First-principles data

- monoclinic Sn3GeTe8 (space group P2/m): HSE06 hybrid DFT calculated band gap 0.00 eV
- hexagonal lanthanum oxide (space group P-3m1): HSE06@PBE calculated smallest direct gap 5.811 eV [experiment: La2O3 (C-form, Ia-3): optical gap 5.6 eV (film, onset of strong absorption, UV absorption edge)]
- rhombohedral Cu6InAuS4 (space group R-3): DFT (PBEsol) volume 16.0 Å³ per atom
- Ruddlesden-Popper strontium orthotitanate (space group I4/mmm), biaxially strained by +0.75% in the (100) plane: r2SCAN meta-GGA (remark: without LO-TO splitting) top optical phonon 552 cm⁻¹ [experiment: unstrained Sr2TiO4 (I4/mmm): highest zone-centre phonon 578 cm⁻¹ (powder, Raman)]
- InGa2P2Sb (space group P3m1): PET-OMAD-S (machine-learned potential) bulk modulus 61 GPa
- cubic cesium hexafluorosilicate (space group Fm-3m), uniaxial [111] strain of -2%: r2SCAN+D3(BJ) lowest optical phonon at the zone centre (negative if imaginary) 68.63 cm⁻¹, mean electronic relative permittivity 1.994, long-wavelength refractive index (mean over directions) 1.412, birefringence (extraordinary less ordinary index) 0.000 [experiment: unstrained Cs2SiF6 (Fm-3m): refractive index 1.38 (at 589.3 nm)]
- tetragonal NbMo2 (space group I4/mmm): DFT (PBE) density 9.556 g/cm³, mean distance to the nearest neighbour 2.758 Å, lattice constant a 3.202 Å, lattice constant c 9.653 Å, mean distance from the Nb site to its 8 nearest neighbours 2.798 Å
- trigonal Mo2S2TeSe (space group P3m1), uniaxial [11-20] strain of -0.5%: rev-vdW-DF2 energy relative to the unstrained cell 0.311 meV/atom, uniaxial stress, positive in tension -0.883 GPa
- L12 Ni3Fe: TPSS volume 10.7 Å³ per atom [experiment: volume 11.14 Å³/atom (diffraction)]
- tetragonal Si3GeO8 (space group P4/mmm): DFT (PBE) volume 8.4 Å³ per atom
- rutile tin dioxide (space group P42/mnm), biaxially strained by +1.5% in the (110) plane: GLLB-SC calculated band gap 2.74 eV [experiment: unstrained SnO2 (rutile, P42/mnm): band gap 3.5 eV]
- rhombohedral Hf2Zr2TiO10 (space group R-3m): SevenNet-l3i5 (machine-learned potential) lowest optical phonon at the zone centre (negative if imaginary) -165.3 cm⁻¹